With r2SCAN+rVV10, we obtain for In22TcSiAs8Te24 (No. 8) a net magnetization of 0.00 μB per atom. Calculations on triphylite (lithium iron phosphate) with HSE06 (on a learned potential's structures, which DFT didn't relax again where its forces were small, with any size correction from that potential's own relaxations, and in HSE06's lattice) yield a HSE06 hybrid-functional diffusion barrier of lithium vacancies along the easiest route of 0.31 eV. With G0W0@r2SCAN, with the vacuum from r2SCAN, we obtain for the Zn2PI (101) surface (No. 122) an IP (G0W0) of 6.54 eV and a depth of the G0W0 quasiparticle conduction band edge below the vacuum level of 3.47 eV. With PBEsol, we obtain for LuB2C2 (No. 55) a shear modulus of 158 GPa and a tensile modulus of 373 GPa. Calculations on ReAlSi (No. 107) with r2SCAN yield a density of 9.92 g/cm3, a decomposition energy ΔEd (compound minus competing phases) of 14 meV/atom and a cohesion energy of 5.78 eV per atom. With derived from the study of a defect (r2SCAN, against HSE06's band edges), and from the study of self-trapping (r2SCAN, with the carrier's self-interaction removed), we obtain for H_i in LiGaZrSn2Ta2O13 (No. 20) an energy cost of replacing a hole with a proton of -1.65 eV. Calculations on the (111) face of dichromium carbide (Cr2C) (No. 58) with r2SCAN yield an E_vac − EF of 4.70 eV. With r2SCAN+rVV10, we obtain for the ordered BeTe0.5Se0.5 (110) surface (No. 33) a surface energy σ of 0.57 J m-2. With r2SCAN+rVV10, we obtain for MgSnO2(OH)2 (No. 14) a density of 4.73 g/cm3, a decomposition energy ΔEd (compound minus competing phases) of 10 meV/atom and a cohesion energy of 4.58 eV per atom. With r2SCAN, we obtain for Ir9HgAl8 (No. 129) a formation energy from the elements of -0.89 eV per atom. Calculations on Sc3O4F (No. 12) with r2SCAN yield a shear modulus of 56 GPa and a tensile modulus of 149 GPa. Experimentally, GaAs (F-43m) has a band gap of 1.42 eV (zincblende, 297 K, earlier measurement quoted from literature). Calculations on zinc-blende GaAs (F-43m) (start: r²SCAN) with GW (G0W0@r2SCAN) yield a theoretical VBM–CBM gap of 1.47 eV. Calculations on ZrNbMn2FeSi (No. 36) with r2SCAN yield a shear modulus of 99 GPa and a tensile modulus of 244 GPa. With r2SCAN, we obtain for RaGe4O9 (No. 33) a shear modulus of 49 GPa and a tensile modulus of 121 GPa. With r2SCAN+rVV10, we obtain for Lu3Pd2 (No. 139) a net magnetization of 0.00 μB per atom. Calculations on the NiFeHfTi2Mo17S39 (001) surface (No. 1) with r2SCAN yield a r2SCAN energy change on adsorption of H2O without dissociation of -1.14 eV. Calculations on the La3Os4Ir2 (10-10) surface (No. 164) with r2SCAN+rVV10 yield a surface energy σ of 1.97 J m-2. With r2SCAN, we obtain for PtSiS (No. 29) a net magnetization of 0.00 μB per atom. Measurements on Co3O4 (Fd-3m) find a volume of 9.37 Å³/atom (diffraction). With r2SCAN+U, we obtain for cobalt(II,III) oxide (Co3O4) (No. 227) an atomic volume of 9.4 Å³/atom. Calculations on Ta4BSe8 (No. 160) with HSE06 yield a theoretical direct gap Eg^dir of 0.30 eV. Calculations on PdPt3Pb4 (No. 164) with r2SCAN yield a net magnetization of 0.00 μB per atom. Calculations on Na2AuTaO4 (C2/c) with HSE06 yield a net magnetization of 0.00 μB per atom. Calculations on MgPdTeO6 (No. 149) with HSE06 yield a formation energy from the elements of -1.18 eV per atom. Calculations on Ba3PaTa5O18 (No. 150) with r2SCAN yield a shear modulus of 36 GPa and a tensile modulus of 95 GPa. With r2SCAN+rVV10, we obtain for Ge31MoTe8Se24 (No. 8) a net magnetization of 0.06 μB per atom. With r2SCAN, we obtain for stillwellite-type BaBAsO5 a density of 4.57 g/cm3, a decomposition energy ΔEd (compound minus competing phases) of -17 meV/atom and a cohesion energy of 5.52 eV per atom. With r2SCAN+U, we obtain for Mg6NiFeO8 (P4/mmm) a net magnetization of 0.00 μB per atom. With r2SCAN+rVV10, we obtain for TlGeVO5 (P31) an atomic volume of 16.7 Å³/atom. Calculations on Re2Al (No. 139) with r2SCAN yield a net magnetization of 0.00 μB per atom. With r2SCAN, we obtain for the BaPb26Se27 (210) surface (No. 225) a surface energy σ of 0.31 J m-2. With QSGW with the vertex, we obtain for Sr3Be2O3Te2 (No. 155) an Eg (QSGW with vertex corrections) of 4.52 eV and a smallest direct gap in vertex-corrected quasiparticle self-consistent GW of 4.71 eV. Calculations on the CrV2O4 (110) surface (No. 141) (slab: large) with RPBE (remark: relaxed again to a c axis 11% longer than its try's) yield an adsorption energy of atomic hydrogen at the GGA-RPBE level of 0.10 eV.